Q: What does PET-MAD-S 1.6 (machine-learned potential) give for TiHf₂N₃ (Immm)?
A: The volume is 11 Å³/atom.

Task: estimate the r2SCAN meta-GGA result for Nb3Ge (Pm-3n) (on the lattice of V3Ge).
Answer: density of states within about 0.2 eV of the Fermi level 0.970 states/eV per atom

Task: estimate the mBJ result for Hf₂ScKO₆ (Amm2) (remark: doubtful).
Answer: mean electron mass 2.77 m_e

Task: estimate the HSEsol result for Cu2HgSnS4 (Pmn21).
Answer: calculated smallest direct gap 0.566 eV
As measured, Cu2HgSnS4 (I-42m) has a band gap of 0.9 eV (powder, diffuse reflectance).

Q: What does DFT-LDA give for elpasolite K2LiScF6 (Fm-3m) (at 6 GPa) (remark: doubtful)?
A: The hole mass (harmonic mean over directions) is 2.512 m_e.

Task: estimate the Stillinger-Weber (force field) result for zinc-blende ZnS (F-43m) (-2.4% biaxial strain in the (001) plane).
Answer: lowest optical phonon at the zone centre (negative if imaginary) 474.9 cm⁻¹

Q: What does DFT (PBE) give for NaK₄Cl₅ (I4/m) (at 2 GPa)?
A: The lattice constant a is 9.551 Å, the lattice constant c is 6.083 Å, the density is 2.134 g/cm³, the mean distance to the nearest neighbour is 2.924 Å, the shortest distance from Na to its first shell of neighbours is 2.846 Å and the longest distance from Na to its first shell of neighbours is 3.042 Å.

Task: estimate the PBE0 result for Hg₂CdTe₃ (P3m1) (remark: doubtful: the run may have ended in a false, metastable or unconverged electronic or spin state).
Answer: calculated smallest direct gap 0.331 eV

Q: What does DFT (PBE) give for Ni₂CoFeB₄ (Pm) (-3.6% [100] uniaxial strain, lateral dimensions fixed)?
A: The density of states within about 0.2 eV of the Fermi level is 0.397 states/eV per atom, the energy relative to the unstrained cell is 17.11 meV/atom and the uniaxial stress, positive in tension is -20.19 GPa.

Q: What does DFT (PBE) give for ZnMg₃S₂Se₂ (I4/mmm) (+2.25% uniaxial deformation along [100])?
A: The calculated band gap is 0.3 eV.

Task: estimate the DFT (PBEsol) result for vanadium diarsenide (P6₂22) (cell parameters taken from VSi₂).
Answer: calculated band gap 0.0 eV

Task: estimate the rigid-ion Morse (force field) result for rock salt zinc monoxide (Fm3̄m) (+2% [110] uniaxial strain, lateral dimensions fixed).
Answer: energy relative to the unstrained cell 3.732 meV/atom and uniaxial stress, positive in tension 6.436 GPa